Calculated properties

1. Ru2MnSn [#225]: DFT-LDA (remark: not the ground state) density of states within about 0.2 eV of the Fermi level 0.718 states/eV per atom, mean Fermi velocity 2.771 10⁵ m/s, spin polarisation near the Fermi level 91.31 %, largest spin moment on one atom 2.876 μB; vs experiment: ordered moment 3.4 μB (for Mn, 15 K, neutron powder diffraction)
2. ordered In0.5Ga0.5Se, sheet: r2SCAN meta-GGA (remark: doubtful) ionization energy 6.28 eV
3. YScN2 [P4/mmm]: DFT-LDA shear modulus (Hill average) 148.9 GPa, Young's modulus (Hill average) 357.1 GPa, elastic constant C11 392.7 GPa, elastic constant C12 103.2 GPa, elastic constant C13 96.33 GPa, elastic constant C33 406.0 GPa
4. YScSi2O7 [#5], +2% [100] uniaxial strain: DFT (PBEsol) static dielectric constant 10.5